Computed values

Crystal; Symmetry; System; Theory; Remark; Result; experiment
platinum copper antimonide (Pt₆Cu₅Sb); -; thin (001)-oriented layer, approximately 12 Å thick, indexed in the ordered unit cell, with Au on the outermost Cu sites; HSE06; -; density of states within about 0.2 eV of the Fermi level 0.308 states/eV per atom; -
Ti5MoN6; I4/mmm; -; r²SCAN; -; "density 5.012 g/cm³; mean distance to the nearest neighbour 2.035 Å; lattice constant a 5.768 Å; lattice constant c 8.353 Å; mean distance from Mo to its 4 nearest neighbours 2.050 Å; mean distance from Ti to its 4 nearest neighbours 2.057 Å"; -
InGaSSe; P3m1; ultrathin sheet, 1-layer-thick film; rVV10; -; computed band gap 1.10 eV; -
Ga₃AlN₂P₂; R3m; -; vdW-DF3-opt2; -; computed band gap 0.00 eV; -
AgCuZnGeTe₄; I4̄; -; r²SCAN; -; density of states within about 0.4 eV of the Fermi level 0.145 states/eV per atom; -
Y6P2Sb3As; Cm; -; PET-OMAD-S (machine-learned potential); -; bulk modulus 73 GPa; -
Fe-Rh-Pt compound Fe₂Rh₂Pt₅; Fmmm; -; r²SCAN; -; computed band gap 0.00 eV; -
Sc₆AsS₅; C2/m; -; HISS; -; density of states within about 0.4 eV of the Fermi level 0.372 states/eV per atom; -
Zr₃Ta₃SiGe₂; P6̄; -; PBEsol; -; energy of formation -0.61 eV/atom; -
Cu₂GeS₃; Imm2; Au dopant on a Ge site (AuGe), 1 of 5 replaced; PBEsol; -; density of states within about 0.4 eV of the Fermi level 0.308 states/eV per atom; -
palladium chromium oxide (PdCrO₄); I4₁md; (1 1 0) surface, thickness t = 4.5 Å; PET-OMat-S (machine-learned potential); -; surface energy 1.01 J/m2; -
Co2PtNi2Al5; P4/mmm; (110) surface, 6.0 Å film; r²SCAN; -; density of states within about 0.2 eV of the Fermi level 0.656 states/eV per atom; -
MgTe; P42/mnm; -; DD-r2SCANH; -; computed band gap 3.98 eV; MgTe (F-43m): band gap = 3.6 eV
MoO₃-II; -; -; HLE17; -; computed band gap 1.99 eV; MoO3 (orthorhombic alpha-MoO3, Pnma): band gap = 3.2 eV
indium gallium antimonide (InGa₅Sb₆); R3; neutral vacant Sb site (VSb) (site 2 of 4), 24-atom cell, chemical potentials of the pure elements; optB88-vdW; doubtful: it includes the strain energy of another functional's geometry; defect formation energy 2.23 eV; -
TaNb3C2N2; P-6m2; (11-20) surface, 4.5 Å film; PBEsol; -; density of states within about 0.2 eV of the Fermi level 0.722 states/eV per atom; -
magnesium lanthanum rhodium germanide (MgLaRhGe₂); I4̄m2; (1 0 0) surface, thickness t = 6.2 Å; HSEsol; -; computed band gap 0.00 eV; -
Sr-Ir-Zn compound SrIr₂Zn; R3̄m; neutral Sr self-interstitial (Srᵢ), 32-atom supercell; r²SCAN; -; density of states within about 0.4 eV of the Fermi level 0.625 states/eV per atom; -
ScIrCoGa; F-43m; -; PET-OMat-S (machine-learned potential); -; energy of formation -0.61 eV/atom; -
silver tin selenide (Ag₂SnSe₃); Cm; neutral vacant Se site (VSe) (next to 3 Ag and 1 Sn), 36-atom cell, chemical potentials of the pure elements; r²SCAN; -; defect formation energy 1.12 eV; -
magnesium nickel oxide (MgNiO₂); Pmmm; Fe dopant on a Ni site (FeNi), 1 of 8 replaced; PBEsol; -; substitution energy -0.18 eV; -
lead hafnium titanium oxide (Pb₂HfTiO₆); P1̄; S dopant on an O site (SO) (site 6 of 6), 1 of 24 replaced; PBEsol; doubtful: the cell isn't fully relaxed; "computed widest gap near the Fermi level 2.350 eV; computed gap between filled and empty levels 2.350 eV"; -
La-Al compound LaAl; Cmcm; Cd dopant on an Al site (CdAl) (4-fold site), doped with 12.5% cadmium; PBEsol; -; density of states within about 0.4 eV of the Fermi level 0.712 states/eV per atom; -
Zr3CoBi; P21/m; (100) surface, 13.5 Å film; AM05; -; work function 3.17 eV; -